Re2S3Se [P3m1], on the lattice of W2S3Se by GGA-PBE -> net moment 0.07 μB per atom
LiMn2F5 [Cmcm] by r2SCAN meta-GGA -> net moment 0.00 μB per atom
tetragonal AlAuMn6C2 [P4/mmm] by AM05 -> net moment 1.14 μB per atom
orthorhombic Co3Rb2S4 [Fmmm] by HSE06 hybrid DFT -> net moment 0.33 μB per atom
C14 Laves phase Fe2Nb, +2% isotropic strain within the (0001) plane by GGA-PBE -> net moment 0.84 μB per atom
orthorhombic MoNiCa4O8 [Cmmm] by PBE+U -> net moment 0.00 μB per atom
cubic Ni2MnSi [Fm-3m] by GGA-PBE -> net moment 0.94 μB per atom
monoclinic TiCrCN [Cm], strained +1.2% in shear between [001] and [010] by GGA-PBEsol -> net moment 0.00 μB per atom
cubic ordered MnHg0.5Cd0.5 [Fm-3m], +2.4% axial strain in the [111] direction by DFT-LDA -> net moment 0.00 μB per atom
KCrS2 [R-3m], spins alternating (10-11) planes by WC -> net moment 0.00 μB per atom
hexagonal MnS [P63/mmc], pressurized to 2.5 GPa by DFT-LDA -> net moment 0.00 μB per atom
tetragonal FeMnW4B4 [P4/m] by GGA-PBEsol -> net moment 0.36 μB per atom
FeCoB2 [Pmn21], +1.5% uniaxial strain along [010] by GGA-PBEsol -> net moment 0.28 μB per atom
tetragonal GaCuFeCr [P4mm], pressurized to 16 GPa by GGA-PBEsol -> net moment 0.00 μB per atom
monoclinic Mn2MoP12 [C2/c] by GGA-PBE -> net moment 0.00 μB per atom
trigonal VWS2Se2 [P3m1] by rev-vdW-DF2 -> net moment 0.13 μB per atom
Li4Ti5Fe3O16 [Cm] by r2SCAN meta-GGA -> net moment 0.15 μB per atom
InGaCuO4 [R3m], +1.5% uniaxial strain along [11-20], other dimensions held by GGA-PBEsol -> net moment 0.14 μB per atom
Rb2LiMoF6 [Fm-3m], on the lattice of Cs2LiMoF6 by GGA-PBEsol -> net moment 0.30 μB per atom
tetragonal Mn2Bi2O3Se2 [I4/mmm], +3% strain along the [100] axis, no transverse cell relaxation by HSE06 hybrid DFT (remark: not the ground state) -> net moment 1.11 μB per atom
Ag2Co2AlGaO6 [Pmm2], +2.4% biaxial strain in the (001) plane, other dimensions held by GGA-PBE (remark: not the ground state) -> net moment 0.52 μB per atom
hexagonal SnZnCr4C2 [P-6m2], lattice parameters set to Cr4ZnGeC2 values by GGA-PBEsol -> net moment 0.01 μB per atom
orthorhombic NiCoFe2 [Pmmm], -1% axial strain in the [010] direction by GGA-PBEsol -> net moment 1.80 μB per atom
tetragonal CoFeMn [I4mm], strained +3.38% in shear between [100] and [001] by GGA-PBEsol (remark: doubtful) -> net moment 0.43 μB per atom
trigonal MoHfCl6 [P312], pressurized to 3 GPa by vdW-DF-C09 -> net moment 0.25 μB per atom
hexagonal Fe6LuGe3Si3 [P-6m2], ↑↓↑↓ spin stacking of (0001) planes by GGA-PBE -> net moment 0.00 μB per atom
rhombohedral PtMn3N [R-3m], pressurized to 4 GPa by GGA-PBEsol -> net moment 0.00 μB per atom
CoPd [P4/mmm], +2% biaxial strain in the (001) plane by GGA-PBEsol -> net moment 1.13 μB per atom [experiment: unstrained CoPd (phase not stated): saturation moment per atom = 1.16 μB]
Fe6Co5Ni [Cmmm], +1% biaxial strain in the (100) plane by GGA-PBE -> net moment 2.17 μB per atom
L10 MnPd [P4/mmm], +4.5% shear strain between [100] and [001] by SCAN -> net moment 0.00 μB per atom
tetragonal MnCoFe2 [P4/mmm] by GGA-PBEsol (remark: doubtful) -> net moment 0.82 μB per atom
antiperovskite RhFe3N by LDA (VWN) -> net moment 1.63 μB per atom [experiment: net moment = 1.66 μB/atom (from the saturation magnetisation)]